compound & symmetry & case & theory & remark & result & experimental value \\
\hline
ordered MoSe$_{0.5}$Te$_{1.5}$ & - & 2D form, +3% biaxial strain in its plane & DFT-LDA & doubtful & work function φ 4.8 eV & - \\
NbMo2 & P-3m1 & - & PBEsol+SOC & - & density of states within about 0.2 eV of the Fermi energy 0.545 states/eV per atom & - \\
Ga2SeS & - & sheet, +0.5% biaxial strain in its plane & r²SCAN & doubtful & electron affinity χ 3.6 eV & - \\
PtFe & Pm-3m & on the lattice of CoFe & GGA-PBE & - & total magnetic moment per atom 1.5 Bohr magnetons per atom & unstrained PtFe (P4/mmm): net moment = 1.7 μB/atom \\
WRh$_{3}$ & P6$_{3}$/mmc & +1% biaxial strain in the (0001) plane & GGA-PBE & - & a-axis length 5.560 Å; cell length c 4.344 Å; calculated density 14.07 g/cc; ⟨d$_{NN}$⟩ 2.698 Å; shortest W nearest-neighbour distance 2.698 Å; maximum first-shell bond length around tungsten 2.780 Å & WRh3 (ε', D019 Ni3Sn-type, P63/mmc): a = 5.453, c = 4.35 Å \\
NaVNbO$_{4}$ & C2 & - & r²SCAN & - & total magnetic moment per atom 0.2 Bohr magnetons per atom & - \\
TaW$_{2}$Mo & P2/m & +2% uniaxial strain along [010] & GGA-PBE & - & V/N 17 Å³ per atom & - \\
nickel monosilicide & Pmmn & - & SevenNet-l3i5 (machine-learned potential) & doubtful: it relaxed to a cell whose proportions differ from the given one's by over 8% & heat of formation -0.5 eV per atom & NiSi (Pnma): formation enthalpy = -20.6 kcal/mol, or -0.447 eV/atom (298 K) \\
platinum monobismuthide & P6$_{3}$/mmc & on the lattice of MnBi & r²SCAN & - & density of states within about 0.2 eV of the Fermi energy 0.427 states/eV per atom; average Fermi velocity 9.194 10⁵ m/s & - \\
NbWMo$_{2}$S$_{8}$ & P3m1 & +2.25% biaxial strain in the (0001) plane, other dimensions held & PBE+D3(BJ) & - & strain energy E$_{s}$ 14.23 meV/atom; mean in-plane stress σ$_{∥}$ (positive = tensile) 5.770 GPa & - \\
Li$_{2}$TaSbO$_{6}$ & R3 & - & TPSS & doubtful: it includes the strain energy of another functional's geometry & heat of formation -2.2 eV per atom & - \\
LaYIn$_{2}$O$_{6}$ & P3m1 & at 6 GPa & mBJ & - & harmonic average of the effective mass of holes over crystal directions 4.227 mₑ & - \\
willemite-II silicon nitride & - & -1% biaxial strain in the (001) plane & PET-OMAD-S (machine-learned potential) & - & V/N 10 Å³ per atom & unstrained Si3N4 (P63/m): volume = 10.39 Å³/atom (150 K, diffraction) \\
Y$_{2}$PTe$_{2}$S & P$\bar{3}$m1 & - & r²SCAN & - & calculated density 5.558 g/cc; ⟨d$_{NN}$⟩ 2.814 Å; a-axis length 3.956 Å; cell length c 10.94 Å; P-site bond length averaged over the 6 nearest neighbours 2.905 Å & - \\
RuCu2Al6 & Cmcm & - & PET-MAD-S 1.6 (machine-learned potential) & - & Voigt–Reuss–Hill shear modulus 37.06 GPa; Hill Young's modulus E$_{H}$ 99.35 GPa; maximum phonon frequency at Γ (simulation cell) 334.2 cm⁻¹; relative energy E$_{rel}$ (reference: I4/mmm ordering) 10.62 meV/atom & - \\
B2 cobalt aluminide & Pm$\bar{3}$m & +2.25% uniaxial strain along [001], other dimensions held & MEAM (force field) & without LO-TO splitting & highest phonon wavenumber at q = 0 (without LO–TO splitting) 298 cm⁻¹ & - \\